Computed values

[DFT-HSE06] GaAl3N3P [Cm], +3% (010) biaxial strain: volume = 13.4 Å³ per atom
[MACE-MPA-0 (machine-learned potential)] GeSi10C [P3m1], +1.5% (11-20) biaxial strain (remark: without LO-TO splitting): highest zone-center phonon frequency = 621 cm⁻¹
[GAM] Cu2GaAlSeS3 [P1]: hole mass (harmonic mean over directions) = 0.703 m_e
[DD-RSH-CAM+SOC] HfTiSn2C4 [P3m1], -1% (11-20) biaxial strain: calculated band gap = 1.74 eV
[rVV10] ordered MoSe0.5Te1.5 [Pm], +3% axial strain in the [100] direction: density of states within about 0.2 eV of the Fermi level = 0.422 states/eV per atom, energy relative to the unstrained cell = 6.974 meV/atom, uniaxial stress, positive in tension = 2.817 GPa
[DFT-r2SCAN] K3ClBr2 [P-3m1], at p = 1.5 GPa: lowest optical phonon at the zone centre (negative if imaginary) = 68.35 cm⁻¹, mean electronic relative permittivity = 2.468, long-wavelength refractive index (mean over directions) = 1.571, birefringence (extraordinary less ordinary index) = -0.002
[MACE-MPA-0+D3(BJ) (machine-learned potential)] Be2Mg2STe3 [P-4m2] (remark: without LO-TO splitting): highest zone-center phonon frequency = 482 cm⁻¹
[optB88-vdW] TiSn2S3Se3 [P3m1]: lowest optical phonon at the zone centre (negative if imaginary) = -30.71 cm⁻¹
[rSCAN] BaNiAs [P-6m2]: density of states within about 0.2 eV of the Fermi level = 0.890 states/eV per atom, mean Fermi velocity = 3.136 10⁵ m/s
[PET-OMat-S (machine-learned potential)] NaCl-type GaN, +3% (110) biaxial strain: volume = 10.3 Å³ per atom [observed: unstrained GaN (P63mc): volume 11.52 Å³/atom (diffraction)]
[DFT (LDA)] Ga4TiO8 [C2/m]: calculated band gap = 2.52 eV
[PET-OMat-S (machine-learned potential)] CoPdNi4 [P3m1]: formation energy = 0.05 eV per atom
[DFT-HSE06] Cd3HgSTe3 [P3m1], -1.5% axial strain in the [11-20] direction: calculated band gap = 0.31 eV
[DFT-r2SCAN] CuCrSe2 [R3m], at p = 15 GPa: volume = 16.7 Å³ per atom [observed: CuCrSe2 (R3m) at ambient pressure: volume 18.89 Å³/atom (diffraction)]
[DFT-HSE06] Ti3W5 [I-4m2]: calculated band gap = 0.00 eV
[PET-MAD-S 1.6 (machine-learned potential)] TaVWRu [P4mm], -1.5% axial strain in the [110] direction (remark: without LO-TO splitting): highest zone-center phonon frequency = 283 cm⁻¹
[DFT-PBEsol] Y2Au2Ga [Cmmm]: volume = 21.6 Å³ per atom
[MS2] NaLiZnSe2 [P3m1]: calculated band gap = 1.61 eV
[HISS] Nb11Os [Immm], at p = 12 GPa: volume = 16.5 Å³ per atom
[DFT (LDA)] KTlCu4Nb2S8 [Pm]: calculated band gap = 1.56 eV
[HISS] D019 Mn3Ge, +2.4% (0001) biaxial strain: calculated band gap = 0.00 eV [observed: unstrained Mn3Ge (phase not stated): band gap 0 eV (a metal, no gap)]
[MACE-MPA-0 (machine-learned potential)] CsAgS [P-6m2]: lowest optical phonon at the zone centre (negative if imaginary) = 54.35 cm⁻¹
[DFT (LDA)] In2GaAl3P6 [C222]: calculated smallest direct gap = 1.650 eV
[DFT-r2SCAN] MoSi2C3 [I-4m2] (remark: without LO-TO splitting): highest zone-center phonon frequency = 791 cm⁻¹